First-principles data

Crystal & Symmetry & System & Theory & Remark & Result & measured \\
\hline
HfZr2S6 & P-3m1 & - & PET-MAD-S 1.6+D3(BJ) (machine-learned potential) & without LO-TO splitting & top zone-centre optical mode 353 1/cm & - \\
CuZnBiS4 & I-4 & at 0.5 GPa & r2SCAN & - & cell parameter a 5.331 Å; unit-cell parameter c 11.05 Å; ρ 4.930 g/cm3; nearest-neighbor distance averaged over all atoms 2.318 Å; ⟨d⟩ from the Cu site to its 4 NNs 2.271 Å & - \\
NbTi2VSi4 & Pmmm & - & PBE & - & enthalpy of formation -0.43 eV/atom & - \\
InSbTe3 & - & ultrathin sheet, +2% uniaxial strain along a shortest lattice vector, other dimensions held & PET-MAD-S 1.6 (machine-learned potential) & - & E_strain -0.261 meV per atom; uniaxial stress as force per unit width (positive for tension) 0.116 N/m & - \\
PbCdS2 & P4/mmm & on the lattice of SnCdS2 & MACE-MPA-0 (machine-learned potential) & - & G_Hill 28.90 GPa; aggregate Young's modulus Y (VRH) 76.09 GPa; elastic constant C11 106.7 GPa; elastic constant C12 67.16 GPa; elastic constant C13 35.66 GPa; elastic constant C33 132.1 GPa & - \\
Li6MnO4 & P6_3mc & - & PBEsol & - & enthalpy of formation -1.66 eV/atom & - \\
antimony(III) sulfide & P6_1 & at 2 GPa & PET-OMat-S (machine-learned potential) & - & average volume per atom 27.4 Å^3/atom & Sb2S3 (Pnma) at ambient pressure: volume 24.25 Å³/atom (diffraction) \\
cubic barium yttrium tantalate & - & - & HSEsol & - & computed bandgap 4.86 eV & band gap 4.6 eV (powder, diffuse reflectance) \\